{"formula": "WMoS₂Se₂", "sg": "P6̄m2", "xc": "GW (G0W0@PBE)", "calculated E_g [eV]": 1.2, "expt.": "WMoS2Se2 (alloy, P63/mmc): optical gap = 1.74 eV (nanostructure, UV-Vis absorbance)"}